## CsNO3Os (010) (Pnma), 10.9-Å-thick slab
MGGAC results
electron affinity χ: 4.00 eV

## NiY2Zn (P4/mmm)
PBEsol results
remark: without LO-TO splitting
ω_max(Γ): 178 1/cm

## ordered In0.75Al0.25As (R3m), point defect V_As⁰ (site 6 of 8), 48-atom supercell, referenced to the pure elements
SevenNet-0 (machine-learned potential) results
formation energy E_f: 1.43 eV

## C2F6MgO6S2 (R-3), freestanding sheet, 1-layer slab
HSE06+D3 results
electron affinity χ: 0.57 eV

## Ca3AuAl3Ge2 (P31m), Pb substituting for Al, 1 in 9
r2SCAN+SOC results
density of states within about 0.4 eV of the Fermi energy: 0.209 states/eV per atom

## BeCd2S4Zn (11-20) (R3m), 7.7-Å-thick slab
r²SCAN results
E_surf: 0.31 J m-2

## C3NTi3V (11-20) (R3m), 7.5-Å-thick slab
vdW-DF-cx results
density of states within about 0.2 eV of the Fermi energy: 0.372 states/eV per atom

## Ag3S8Ti3 (R-3m), point defect V_Ag⁰ (6-fold site), 28-atom supercell, referenced to the pure elements
HSE06 results
remark: doubtful: it includes the strain energy of another functional's geometry
formation energy E_f: 0.70 eV

## Sn2Te3 (R-3m), point defect V_Te⁰ (3-fold site), 35-atom simulation cell, Sn-rich chemical potentials
r2SCAN+rVV10 results
formation energy E_f: 0.70 eV

## SrTe (strontium monotelluride) (P63/mmc), (11-20) surface, 11.5-Å-thick slab
PBEsol results
electron affinity χ: 2.82 eV
observed: SrTe (Fm-3m): electron affinity = 2.4 eV (temperature dependence of conductivity and thermionic emission)

## Ca3Co2O6 (R-3c), point defect Pt_Co (site 1 of 2), substitution level 1/8
HSE06 results
computed E_LUMO − E_HOMO: 0.267 eV
net spin magnetic moment per cell: 11 Bohr magnetons
maximum local spin moment: 3.008 Bohr magnetons

## Al5CuRu4 (P4/mmm)
PET-OMAD-S (machine-learned potential) results
lowest zone-center optical phonon frequency (negative if imaginary): 80.27 1/cm

## TaV5W4 (P4/mmm)
PET-MAD-S 1.6 (machine-learned potential) results
bulk modulus: 196 GPa

## Be2F5Rb (C2), point defect V_Be⁰, 32-atom supercell, referenced to the pure elements
LDA results
remark: doubtful: it includes the strain energy of another functional's geometry
formation energy E_f: 11.72 eV

## TaV2N (C2/m), (001) surface, 5.6 Å film
PBEsol+SOC results
WF: 3.61 eV

## Mo2Ti (I4/mmm)
r²SCAN results
E_f: -0.16 eV per atom

## CoNiZnZr (110) (F-43m), 4.2-Å-thick slab
HSE06 results
remark: doubtful: it includes the strain energy of another functional's geometry
E_surf: 1.74 J m-2

## Cu3ZnAl2 (Imma), (001) surface, 6.3 Å film
r²SCAN results
E_surf: 1.14 J m-2

## Ni2PtSi4 (R-3m)
HSE06 results
density of states within about 0.2 eV of the Fermi energy: 0.213 states/eV per atom

## Au2Ge2ScY (P3m1), point defect Ag_Au (7-fold site), substitution level 1/8
BEEF-vdW results
remark: doubtful: the average over energy may be far from the value at the Fermi level itself, and can even change the other way
density of states within about 0.4 eV of the Fermi energy: 0.378 states/eV per atom

## C3GePb2Si2 (Amm2)
PBEsol results
volume: 16.7 Å3/atom

## RbK2OsO4 (I-4m2)
PBEsol results
maximum local spin moment: 0.428 Bohr magnetons

## GaMgNO (100) (Pca21), 8.4-Å-thick slab
PBEsol results
electron affinity χ: 3.44 eV

## Cs2LiSb (Cmcm)
LDA results
remark: doubtful: it includes the strain energy of another functional's geometry
E_f: -0.52 eV per atom

## Ag2S2O7 (silver(I) disulfate) (P-1)
DSH results
computed largest energy gap near the Fermi level: 6.275 eV
computed E_LUMO − E_HOMO: 6.275 eV

## Pt2AuSn4, (0001) film, about 9 Å thick (on the ordered crystal's own axes), with Si for the outermost Sn
WC results
computed bandgap: 0.00 eV

## Al2GaN3 (P31m), point defect V_N⁰ (next to 4 Al), 36 atoms/cell
HSE06 results
remark: doubtful
net spin magnetic moment per cell: 0.250 Bohr magnetons
maximum local spin moment: 0.013 Bohr magnetons

## NbO4Ti (Cm), point defect V_O⁰ (site 8 of 9), 36 atoms/cell
PBEsol results
density of states within about 0.4 eV of the Fermi energy: 0.384 states/eV per atom

## As2CaFeNi (100) (I-4m2), 4.0-Å-thick slab
PBEsol results
remark: not the ground state; doubtful: this method may have relaxed the cell to another structure than the given one
density of states within about 0.2 eV of the Fermi energy: 0.406 states/eV per atom
spin polarization near the Fermi level: 17.16 %
maximum local spin moment: 1.899 Bohr magnetons

## Bi2La3S (P-3m1), point defect Se_S, substitution level 1/4
PET-OMat-S (machine-learned potential) results
ΔE_sub: 0.16 eV

## Mo5NbW6 (001) (Immm), 20.1-Å-thick slab
LDA results
WF: 4.60 eV

## Al2CoRu2 (001) (I4/mmm), 21.1-Å-thick slab
PBEsol results
E_surf: 1.43 J m-2